Computed values

Within r²SCAN, Fe3Pd13 in Amm2, No. 38 is found to have an energy of formation of -0.13 eV per atom.
Within r²SCAN, Sc3Ir2 in I4/mcm, No. 140 is found to have an energy of formation of -0.92 eV per atom.
Within GGA-PBEsol, BaCo2Ge2 in I4/mmm, No. 139 is found to have an energy of formation of -0.43 eV per atom.
Within r²SCAN, Co3ZnC in Pm-3m, No. 221 is found to have an energy of formation of 0.11 eV per atom.
Within r²SCAN, CaRu3B2 in P6/mmm, No. 191 is found to have an energy of formation of -0.29 eV per atom.
Within r2SCAN+U, K2VO3 in Cmcm, No. 63 is found to have an energy of formation of -2.29 eV per atom.
Ag2CdSiO4 in I-4, No. 82 was studied in HSE06, where its energy of formation equals -1.34 eV per atom.
Within r²SCAN, BiMg2O4 in Fd-3m is found to have an energy of formation of -2.11 eV per atom.
Ge3Se2S in P3m1, No. 156 was studied in r2SCAN+rVV10, where its energy of formation equals -0.19 eV per atom.
Within r²SCAN, Li2MgZnN2 in I-42d is found to have an energy of formation of -0.58 eV per atom.
Within r²SCAN, ullmannite-type IrSbSe is found to have an energy of formation of -0.55 eV per atom.
Within r²SCAN, FeGe2 in I4/mcm is found to have an energy of formation of 0.10 eV per atom.
V4Mo3Al in P4/mmm, No. 123 was studied in r²SCAN, where its energy of formation equals -0.16 eV per atom.
6R-CaGe2 was studied in r²SCAN, where its energy of formation equals -0.56 eV per atom.
K3FeAs2O6 in P-3m1, No. 164 was studied in r2SCAN+U, where its energy of formation equals -1.74 eV per atom.
Within r²SCAN, B2 TiCo in Pm-3m is found to have an energy of formation of -0.41 eV per atom. Measurements on TiCo (Pm-3m) find a formation enthalpy of -82.6 kJ/mol (298 K, direct synthesis calorimetry).